Lu2FeS4 (Fd-3m), Br substituting for S, 1 in 16 by GGA-PBEsol -> a-axis length 10.67 angstrom, average distance from the impurity site to its closest neighbour 2.638 angstrom, volumetric strain based on volume per atom 1.089 %
monoclinic hafnium oxide (P21/c) by r²SCAN -> a-axis length 5.114 angstrom, b lattice parameter 5.182 angstrom, c 5.295 angstrom, lattice angle β of the conventional cell 99.47 deg; vs experiment: a = 5.117, b = 5.175, c = 5.291 Å (on the paper's own axes)
cubic Laves phase CePt2, Ni_Pt center, site fraction 1/16 by GGA-PBEsol -> a-axis length 7.615 angstrom, average of the 6 shortest interatomic distances from the doping site 2.615 angstrom, volumetric strain based on volume per atom -1.165 %
Pb4Cd3S3Se4 (Cm) by GGA-PBEsol -> a-axis length 12.91 angstrom, b lattice parameter 5.897 angstrom, c 9.222 angstrom, ρ 7.563 g/cm^3, mean nearest-neighbor separation 2.764 angstrom, lattice angle β of the conventional cell 99.31 deg
LaCrF6 (Fm-3m) by HSE -> a-axis length 8.469 angstrom, ρ 3.334 g/cm^3, mean nearest-neighbor separation 1.960 angstrom, shortest nearest-neighbor distance 1.908 angstrom
Y2Zn2Al (P4/mbm) by r²SCAN -> a-axis length 7.009 angstrom, c 4.406 angstrom, ρ 5.149 g/cm^3, mean nearest-neighbor separation 2.740 angstrom, shortest nearest-neighbor distance 2.513 angstrom
Mg6Cd15SbTe20 (Cm) by r²SCAN -> a-axis length 7.987 angstrom, b lattice parameter 13.84 angstrom, c 26.57 angstrom
Rb2RhCo2S4 (Fmmm), Pd_Co center, site fraction 1/8 by HSE -> a-axis length 5.874 angstrom, b lattice parameter 10.16 angstrom, c 14.28 angstrom, average of the 4 shortest interatomic distances from the doping site 2.344 angstrom, volumetric strain based on volume per atom 1.078 %
CaZrMn4Si4 (P4/mmm), Ga_Si center (site 2 of 2), site fraction 1/16 by GGA-PBEsol -> a-axis length 3.781 angstrom, c 10.35 angstrom, average of the 5 shortest interatomic distances from the doping site 2.442 angstrom, volumetric strain based on volume per atom 0.616 %
Ag3Br2Cl2 (P-1) by r²SCAN -> a-axis length 4.039 angstrom, b lattice parameter 6.564 angstrom, c 6.732 angstrom
K2HfH6 (P-62m), Cs_K center, site fraction 1/12 by HSE -> a-axis length 6.406 angstrom, c 3.278 angstrom, average of the 9 shortest interatomic distances from the doping site 2.834 angstrom, volumetric strain based on volume per atom 2.321 %
SrCuSF (P4/nmm), Se_F center, site fraction 1/8 by r²SCAN -> a-axis length 4.028 angstrom, c 8.816 angstrom, average of the 4 shortest interatomic distances from the doping site 2.728 angstrom, volumetric strain based on volume per atom 6.641 %
Mg2Ge2PAs3 (C2), Si_Ge center, site fraction 1/8 by r²SCAN -> a-axis length 12.36 angstrom, b lattice parameter 5.929 angstrom, c 5.889 angstrom, average of the 4 shortest interatomic distances from the doping site 2.336 angstrom, volumetric strain based on volume per atom -0.673 %
SrSi2-type barium disilicide by GGA-PBEsol -> a-axis length 6.659 angstrom; vs experiment: a = 6.715 Å
HgBiAs, (11-20) film, about 8 Å thick by GGA-PBEsol -> a-axis length 6.260 angstrom, b lattice parameter 6.934 angstrom, mean nearest-neighbor separation 2.774 angstrom, distance between the outermost atomic planes 7.125 angstrom
In2HfSe3 (P21/m) by rVV10 -> a-axis length 8.194 angstrom, b lattice parameter 3.915 angstrom, c 10.70 angstrom